| Crystal | Symmetry | Case | measured | Functional | Remark | Result |
|---|---|---|---|---|---|---|
| orthorhombic LaInO3 | Pnma | - | - | PBE0@PBE | - | theoretical VBM–CBM gap 4.76 eV |
| Al2 N1 P1 Sr4 | Amm2, No. 38 | - | - | MACE-MPA-0 (machine-learned potential) | - | E_form -0.41 eV per atom |
| cubic Laves phase ZrZn₂ | - | under uniaxial strain of -1% in the [001] direction | unstrained ZrZn2 (Fd-3m): volume 16.86 Å³/atom (diffraction) | PET-OMat-S (machine-learned potential) | - | V/N 16.9 A^3/atom |
| O2 Ti1 | Pca2₁, No. 29 | pressurized to 7.5 GPa | O2 Ti1 (phase not stated) at ambient pressure: density 4 g/cm³ | PBEsol | - | density ρ 4.934 g cm⁻³; mean nearest-neighbour distance 1.902 Å; closest interatomic contact involving titanium 1.863 Å |
| rock salt PbTe | Fm3̄m, No. 225 | - | band gap 0.32 eV (rock salt, 300 K) | optB88-vdW | - | theoretical VBM–CBM gap 0.91 eV |
| Al1 Cu2 Ga1 O4 | Pc, No. 7 | - | - | PBEsol | - | density ρ 5.289 g cm⁻³; mean nearest-neighbour distance 1.839 Å; a-axis length 5.369 Å; lattice parameter b 6.387 Å; lattice parameter c 5.269 Å; lattice angle β of the conventional cell 90.42 ° |
| Co1 Pt1 | P6₃/mmc, No. 194 | - | - | PET-OMat-S (machine-learned potential) | - | lowest optical phonon frequency at Γ (imaginary shown as negative) 66.39 cm-1 |
| Ni9Al2Ge | P4/mmm | +2.25% biaxial strain in the (100) plane | - | PBEsol | - | maximum spin magnetic moment on a single atom 0.212 Bohr magnetons; strain energy E_s 7.410 meV per atom |
| HfNbN2 | P4/mmm | - | - | PBEsol | - | V/N 10.9 A^3/atom |
| As1 Se4 V1 | P6̄m2, No. 187 | - | - | r2SCAN+rVV10 | - | net spin moment 0.17 μB per atom |
| ilmenite-type LiNbO3 | R-3 | - | LiNbO3 (R3c): smallest direct gap 3.9 eV (single crystal, 298 K, direct transition) | r2SCAN | - | theoretical min. direct gap 4.412 eV |
| Co1 Ir1 Rh1 Ta1 | Pmmm, No. 47 | - | - | vdW-DF | - | electronic density of states near the Fermi level (within about 0.2 eV) 0.637 states/eV per atom; average v_F 4.044 10⁵ m/s |
| HfV2TiSi8 | Cm | +0.5% biaxial strain in the (001) plane | - | PBEsol | - | electronic density of states near the Fermi level (within about 0.4 eV) 0.473 states/eV per atom; strain energy E_s 0.488 meV per atom; direction-averaged in-plane stress σ_ip (positive for tension) 1.152 GPa |
| Ca1 Cu1 O1 Te1 | Cmcm, No. 63 | - | - | WC | - | electronic density of states near the Fermi level (within about 0.2 eV) 0.240 states/eV per atom |
| AgCu2Sn | Pmm2 | -2.25% uniaxial strain along [001], other dimensions held | - | PET-OMat-S (machine-learned potential) | - | strain energy E_s 2.534 meV per atom; uniaxial tensile stress (negative in compression) -2.302 GPa |
| Ni1 Pt2 Ru1 | P4/mmm, No. 123 | under uniaxial strain of -3.6% in the [110] direction | - | PBE | - | V/N 13.8 A^3/atom |
| Ag3 Al1 Na1 | P6/mmm, No. 191 | - | - | PBE | - | E_form -0.05 eV per atom |
| Ge1 O8 Sn3 | Cm, No. 8 | - | - | r2SCAN | doubtful: it includes the strain energy of another functional's geometry | E_form -1.71 eV per atom |
| LaO | Fm-3m | on the lattice of CeO | unstrained LaO (Fm-3m): Debye temperature 305 K (polycrystal, calorimetric, normal-state heat capacity) | r2SCAN | - | elastic tensor component C44 50.44 GPa; Voigt-Reuss-Hill Poisson ratio ν_VRH 0.327; longitudinal sound speed in the polycrystalline material 6.149 km s⁻¹; polycrystalline shear wave velocity 3.114 km s⁻¹; Debye temperature from elastic constants 418.7 K |
| Mo1 Nb2 O8 V1 | Cmm2, No. 35 | - | - | PBEsol | not the ground state | E_form -2.43 eV per atom |
| SiGeO4 | I41md | +2% uniaxial strain along [001] | - | rigid-ion Morse (force field) | - | V/N 8.9 A^3/atom |
| Ge1 Hf1 Ni1 Si1 | Pm, No. 6 | under biaxial strain of -1.2% in the (001) plane | - | PBEsol | - | electronic density of states near the Fermi level (within about 0.2 eV) 0.526 states/eV per atom; direction-averaged in-plane stress σ_ip (positive for tension) -2.305 GPa |
| Al2 As3 Ga1 | I4̄m2, No. 119 | under uniaxial strain of -1% in the [001] direction | - | PBEsol | without LO-TO splitting | highest-frequency Γ mode without LO–TO splitting 382 cm-1 |
| Cd1 Cl4 Mg1 | - | two-dimensional (2D) nanosheet, +0.8% equibiaxial in-plane strain | - | PBE | - | mean nearest-neighbour distance 2.566 Å; distance between the outermost atomic planes 2.824 Å; distance from chlorine to the closest atom in its first coordination shell 2.542 Å; distance from chlorine to the furthest atom in its first coordination sphere 2.676 Å |
| ScSb3Se3Te3 | Cm | at 1 GPa | - | PBE | doubtful | hole eff. mass (directional harmonic avg.) 0.304 m_e |
| Ge3 Si5 | Pm, No. 6 | - | - | PBEsol | - | theoretical min. direct gap 0.588 eV |
| Al1 Ga3 N2 P2 | P3m1, No. 156 | - | - | PET-OMat-S (machine-learned potential) | - | elastic tensor component C44 45.09 GPa |
| As2 Ga2 Sr1 | P2₁/c, No. 14 | under biaxial strain of -2% in the (001) plane | - | HSE06@PBE | doubtful: the k-points may have missed a band edge, or a crossing of bands | theoretical min. direct gap 1.879 eV |
| Cd1 Co2 Fe1 | P4/mmm, No. 123 | - | - | PBEsol | - | net spin moment 1.29 μB per atom |
| B2 Ba2 Hg1 O6 | R3̄m, No. 166 | - | - | MACE-MPA-0 (machine-learned potential) | - | E_form -2.38 eV per atom |
| Al1 Mn1 O4 V1 | Imma, No. 74 | - | - | r2SCAN | - | maximum spin magnetic moment on a single atom 4.460 Bohr magnetons |
| Hf3 N5 V2 | R3̄m, No. 166 | under biaxial strain of +1% in the (0001) plane | - | MS2 | - | theoretical VBM–CBM gap 0.00 eV |